Ni3AgAu2In6 (R-3, #148), +4.5% biaxial strain in the (0001) plane; optB86b-vdW; density of states N(E) averaged over approximately EF ± 0.4 eV: 0.492 states/eV per atom
Cr2MoRh9 (P-3m1, #164); HISS; density of states N(E) averaged over approximately EF ± 0.4 eV: 0.581 states/eV per atom; spin polarisation near the Fermi level: 22.47 %; highest spin magnetic moment among all atomic sites: 3.503 Bohr magnetons
TiIr2Sn (I4/mmm, #139); r²SCAN; density of states N(E) averaged over approximately EF ± 0.4 eV: 0.354 states/eV per atom; highest Gamma-point phonon wavenumber of the calculated cell: 308.9 1/cm
SrCaAg2Cu2Si4 (C222, #21); LAK; density of states N(E) averaged over approximately EF ± 0.4 eV: 0.303 states/eV per atom
SrRhCoAs2 (I-4m2); SOGGA; density of states N(E) averaged over approximately EF ± 0.4 eV: 0.750 states/eV per atom
CaMn2Ge2 (Fmmm, #69); GGA-PBEsol; density of states N(E) averaged over approximately EF ± 0.4 eV: 0.586 states/eV per atom; spin polarisation near the Fermi level: -25.70 %; highest spin magnetic moment among all atomic sites: 2.162 Bohr magnetons [lab value: CaMn2Ge2 (I4/mmm): ordered moment 2.67 μB (for Mn, 2 K, neutron powder diffraction)]
HfPb2 (P21/m); vdW-DF-cx; density of states N(E) averaged over approximately EF ± 0.4 eV: 0.471 states/eV per atom
Ti3ZnIn2 (P4/mmm, #123); DFT-LDA; density of states N(E) averaged over approximately EF ± 0.4 eV: 0.981 states/eV per atom
Pt3S8 (R-3, #148); HISS; density of states N(E) averaged over approximately EF ± 0.4 eV: 0.274 states/eV per atom
Rh3Pd3Zn3In2Ga (Cmm2, #35); DFT-LDA; density of states N(E) averaged over approximately EF ± 0.4 eV: 0.366 states/eV per atom
CoCu5 (P2/m, #10); r2SCAN+rVV10; density of states N(E) averaged over approximately EF ± 0.4 eV: 0.383 states/eV per atom; spin polarisation near the Fermi level: -21.75 %; highest spin magnetic moment among all atomic sites: 1.855 Bohr magnetons
TiMoS4 (Pm, #6); HSE12; density of states N(E) averaged over approximately EF ± 0.4 eV: 0.243 states/eV per atom